Formula; Space group; System; Method; Remark; Result; measured
cesium sodium sulfide (CsNaS); P4/nmm, #129; H_{i} defect; r2SCAN+rVV10, against HSE06's band edges; -; "interstitial hydrogen donor depth EC − ED 1.41 eV; acceptor transition level relative to the valence band maximum 2.20 eV; deepest defect level measured from the nearest band edge 1.41 eV"; -
strontium mercury cadmium fluoride (SrHgCdF6); P3m1, #156; -; DFT (r2SCAN); -; heat of formation -2.77 eV atom⁻¹; -
hexagonal lanthanum bromide; -; -; hybrid DFT (HSE06); -; calculated minimum direct band gap 4.65 eV; band gap 5.9 eV
AgHgSeBr(010) slab; Pmma, #51; -; r2SCAN+rVV10; -; "semilocal electron affinity χ = E_vac − EC 4.59 eV; IE (semilocal DFT) 5.79 eV"; -
yttrium oxycarbonate; Cmcm, #63; -; hybrid DFT (HSE06); -; calculated minimum direct band gap 6.03 eV; -
Si, doped with 10^19.8 cm⁻³ B, grown at 1000 °C with 10^−2 bar of hydrogen, annealed at 375 °C; -; -; HSE (25% exact exchange in Si, 33% in Ge) defect energies with mass action; -; "log10 of the p-type carrier density in 1/cm³ 19.80; dopant supersaturation 0.255 eV"; -
SrAu intermetallic; Pm-3m, #221; (211) surface plane; DFT (PBE); -; specific surface energy 0.52 J m⁻²; -
InP with 1.5×10¹⁴ cm⁻³ C at +0.6% strain; -; -; VASP (PBEsol); -; "Eb 32.4 meV; square root of the mean-square radius 3.09 nm; impurity freeze-out temperature 52.4 K"; -
crystal of WSe2 grown at anion share 0.6 and a temperature of 1100 °C, with niobium doping of 10^20.7 per cm³; -; -; VASP (PBEsol with hybrid band edges); -; "log10 of the p-type carrier density in 1/cm³ 20.70; acceptor binding energy 0.139 eV; log₁₀(solubility/cm⁻³) 20.86; dopant supersaturation -0.107 eV"; -
thallium tin oxide (Tl2SnO3); C2/m, #12; -; vdW-DF-cx; -; volume 19.2 Å³ per atom; -
Rh2SnSbP2; P21, #4; -; DFT (r2SCAN); -; "calculated density 7.55 g/cm³; decomposition energy (negative if stable) 46 meV per atom; cohesive energy Ec 4.45 eV atom⁻¹; density of states at the Fermi energy 0.44 per eV per atom"; -
NV⁻ colour centre in diamond with strain components (+2%, +2%, +2%); -; -; r2SCAN with broken-symmetry determinants; -; triplet-to-singlet excitation energy 0.28 eV; -
LaPt; Pm-3m; (211) surface; DFT (r2SCAN); -; work function Φ 2.71 eV; -
YCu4Al8 intermetallic; I4/mmm, #139; -; DFT (r2SCAN); -; "calculated density 4.77 g/cm³; decomposition energy (negative if stable) -6 meV per atom; cohesive energy Ec 4.07 eV atom⁻¹; density of states at the Fermi energy 0.25 per eV per atom"; -
crystal of GaSb grown at anion share 0.45 and a temperature of 525 °C, with cadmium doping of 10^19 per cm³; -; -; VASP (PBEsol with hybrid band edges); in holes, at the solubility limit; log10 doping limit (cm⁻³) 19.45; -
sodium lithium titanium fluoride (NaLiTiF6); P312, #149; -; r2SCAN+rVV10, averaged at 300 K; -; avg. mh* 27.26 mₑ; -
KBiSe2; R-3m; -; hybrid DFT (HSE06); -; calculated minimum direct band gap 2.11 eV; KBiSe2 (alloy, Fm-3m): band gap 0.84 eV (diffuse reflectance)
strontium hydroxide; Pnma, #62; -; DFT (r2SCAN); -; heat of formation -1.97 eV atom⁻¹; formation enthalpy -1.99 eV/atom (298 K)
ZrPt5Al2 intermetallic; P4/mmm, #123; (001) surface plane; DFT (r2SCAN); -; specific surface energy 1.65 J m⁻²; -
TlThSbO6; P312, #149; -; r2SCAN+rVV10; -; average electron effective mass 0.52 mₑ; -
PdBi intermetallic; P63/mmc, #194; -; DFT (r2SCAN); -; volume 22.6 Å³ per atom; volume 22.04 Å³/atom (diffraction)
orthorhombic silver sulphate; Fddd, #70; -; r2SCAN+D4; -; volume 13.5 Å³ per atom; volume 13.40 Å³/atom (diffraction)
3R-cuprous aluminate; -; -; r2SCAN+rVV10; -; "calculated density 5.18 g/cm³; decomposition energy (negative if stable) -25 meV per atom; cohesive energy Ec 5.72 eV atom⁻¹"; density 5.06 g/cm³ (delafossite)
PrYThAl4 intermetallic; Imm2, #44; -; DFT (r2SCAN); 4f levels left out; calculated bandgap energy 0.00 eV; -